First-principles data

r²SCAN+D3(BJ) predicts that La2IBr5 (space group Cm) has a V/N of 33 Å³ per atom.
HISS+SOC predicts that RbCsAg3AuSb2 (space group Cm) has a V/N of 39 Å³ per atom.
PBEsol predicts that BaRh2Mg3 (space group P6/mmm) has a V/N of 22 Å³ per atom.
r2SCAN gives RbYSe2 (space group R3m) a V/N of 31 Å³ per atom.
r2SCAN gives Cs3Ag2Cl (space group P4/mmm) a V/N of 41 Å³ per atom.
In experiments on unstrained SiC (R3m), the volume is 10.34 Å³/atom (diffraction). LDA predicts that SiC (space group P-6m2) (-3% uniaxial strain along [0001]) has a V/N of 13 Å³ per atom.
r2SCAN gives ZnTiF6 (space group Fm-3m) a V/N of 15 Å³ per atom.
PET-OMat-S+D3(BJ) (machine-learned potential) gives Zn2Pb2SnS5 (space group R3m) a V/N of 21 Å³ per atom.